Computed values

1. Na3FeN2 [Ia-3]: r2SCAN meta-GGA formation energy 0.03 eV per atom
2. LaLuV2O6 [P2_1, monoclinic]: r2SCAN+U formation energy -3.23 eV per atom
3. Li3MgMn4SiAs3 [P4mm]: r2SCAN meta-GGA formation energy -0.56 eV per atom
4. YZrAsS5 [P21]: r2SCAN+rVV10 formation energy -1.45 eV per atom
5. AgGa4P3Se2 [P2, monoclinic]: r2SCAN+rVV10 formation energy -0.50 eV per atom
6. Lu2Fe9Ga [P-6m2, hexagonal]: r2SCAN meta-GGA formation energy -0.06 eV per atom
7. NbAuSn2 [Imma, orthorhombic]: r2SCAN meta-GGA formation energy 0.03 eV per atom
8. MnCuZnP2 [P3m1, trigonal]: r2SCAN+rVV10 formation energy -0.25 eV per atom
9. YAgTa2Te6 [P-1, triclinic]: r2SCAN+rVV10 formation energy -0.64 eV per atom
10. PtIr2O6 [P2/m, monoclinic]: r2SCAN meta-GGA formation energy -0.83 eV per atom
11. FePtSi2 [P2_1/c, monoclinic]: r2SCAN meta-GGA formation energy -0.46 eV per atom
12. MgMoF8 [P-1, triclinic]: r2SCAN+rVV10 formation energy -3.03 eV per atom
13. TiVZn4 [F-43m, cubic]: r2SCAN meta-GGA formation energy -0.19 eV per atom
14. MnHf2TaN5 [Cm]: r2SCAN meta-GGA formation energy -1.42 eV per atom
15. D03 triiron aluminide: r2SCAN meta-GGA formation energy -0.14 eV per atom [measured: formation enthalpy -78 kJ/mol, or -0.202 eV/atom (assessed experimental data)]
16. Fe3Co2Rh [P-3m1, trigonal]: r2SCAN+rVV10 formation energy -0.19 eV per atom
17. CaMn2GeN4 [Cmcm]: r2SCAN meta-GGA formation energy -0.51 eV per atom
18. NiZrN2 [P4/mmm, tetragonal]: r2SCAN meta-GGA formation energy -0.93 eV per atom
19. Nb3In6Si [P2/m]: r2SCAN meta-GGA formation energy -0.15 eV per atom
20. CoTi2WN5 [C2/m]: r2SCAN meta-GGA formation energy -0.96 eV per atom
21. SrTiInSi2 [P2_1/m, monoclinic]: r2SCAN meta-GGA formation energy -0.56 eV per atom
22. Be3SiB2 [Pn-3m, cubic]: SCAN formation energy -0.01 eV per atom
23. dysprosium ferrite orthoferrite: r2SCAN meta-GGA formation energy -2.84 eV per atom [measured: formation enthalpy -1370 kJ/mol, or -2.839 eV/atom (298.15 K, solid-state electrochemical cells and DSC)]
24. RhSbTe [P2_13, cubic]: r2SCAN meta-GGA formation energy -0.56 eV per atom